DFT results

Formula & Space group & System & measured & Theory & Remark & Volume [Å³ per atom] \\
\hline
fcc tin & - & -2.4% uniaxial strain along [111] & unstrained Sn (I41/amd): volume = 27.05 Å³/atom (diffraction) & PBEsol & doubtful: the k-mesh, or the interpolation on it, may be too coarse & 26.6 \\
In1 O3 Sc1 & #155 & - & - & PBE & - & 12.6 \\
Sr2HfFeO6 & Fm-3m & no spin & - & revPBE & - & 12.6 \\
C1 Ni8 O1 & #123 & - & - & PET-OMat-S (machine-learned potential) & - & 11.1 \\
PtNiGe2 & Pmc21 & -1% uniaxial strain along [100] & - & PBE & - & 15.2 \\
cubic indium nitride & - & +1.5% uniaxial strain along [110] & unstrained InN (P63mc): volume = 15.39 Å³/atom (diffraction) & PBEsol & - & 15.6 \\
F2 Nb1 S1 & #123 & - & - & SevenNet-l3i5 (machine-learned potential) & - & 20.4 \\
Al1 Ga1 O3 & #161 & - & - & PBEsol & - & 9.1 \\
Al2 Cu1 O2 S2 & #74 & +1% uniaxial strain along [010] & - & SevenNet-l3i5 (machine-learned potential) & - & 12.9 \\
double perovskite Ba2CoMoO6 & - & +2% biaxial strain in the (001) plane & unstrained Ba2CoMoO6 (Fm-3m): volume = 13.22 Å³/atom (diffraction) & SevenNet-l3i5 (machine-learned potential) & - & 14.0 \\
Ag2 Ni1 Sn1 & #59 & - & - & PBE & - & 17.3 \\
rhombohedral BaTiO3 & R3m & -0.8% biaxial strain in the (0001) plane & unstrained BaTiO3 (R3m): volume = 12.84 Å³/atom (diffraction) & PET-MAD-S 1.6 (machine-learned potential) & - & 12.9 \\
vanadium nitride & #194 & -2% biaxial strain in the (0001) plane & unstrained VN (Fm-3m): volume = 8.82 Å³/atom (293 K, diffraction) & PBEsol & - & 8.2 \\
Fe1 Ni7 & #225 & - & - & PBEsol & - & 10.5 \\
BaHF & F-43m & - & - & PBEsol & - & 19.9 \\
Be2 Cd1 Hg1 S4 & #156 & - & - & PBE & - & 19.9 \\
HfZrTi2Se8 & Pm & - & - & PBEsol & - & 21.1 \\
Ba1 Ca1 Si4 & #20 & +2.25% biaxial strain in the (010) plane & - & SevenNet-0 (machine-learned potential) & - & 24.0 \\
Ag & Im-3m & - & Ag (Fm-3m): volume = 17.06 Å³/atom (diffraction) & LDA & - & 16.1 \\
N4 O1 S1 Si4 & #8 & - & - & PBE & - & 12.8 \\
Ba1 O6 Sr1 Ta2 & #38 & - & - & MACE-MPA-0 (machine-learned potential) & - & 13.9 \\
Nb8Ni2SnSi & P422 & - & - & PBEsol & - & 16.4 \\
Cs1 Cu2 F3 & #63 & - & - & PBEsol & - & 16.5 \\
As1 Cl2 Fe4 P1 & #99 & +1% biaxial strain in the (001) plane & - & PBE+D3(BJ) & - & 17.2 \\
Ti3V2Si3 & P63/mcm & -1.5% biaxial strain in the (10-10) plane & - & r2SCAN & - & 14.0 \\
delta-niobium nitride & - & - & volume = 10.47 Å³/atom (diffraction) & r²SCAN+rVV10 & - & 10.7 \\
Bi1 Cu1 O1 Se1 & #129 & at 5 GPa & - & LDA & - & 16.0 \\
C5 Ti8 & #166 & - & - & r²SCAN+D3(BJ)-ATM & - & 12.2 \\
Cr3 Hf1 N5 Zr1 & #44 & - & - & PET-OMat-S (machine-learned potential) & - & 10.2 \\
In3GaSe3S & P3m1 & at 4 GPa & - & PET-OMAD-S+D3(BJ) (machine-learned potential) & - & 23.6 \\
Cd2 Pb1 S1 Se2 & #164 & +2.4% biaxial strain in the (0001) plane & - & PET-MAD-S 1.6 (machine-learned potential) & - & 24.6 \\
beta-Si3N4 & P63/m & -1.5% biaxial strain in the (0001) plane & unstrained Si3N4 (P63/m): volume = 10.40 Å³/atom (295 K, diffraction) & PBE & - & 10.4 \\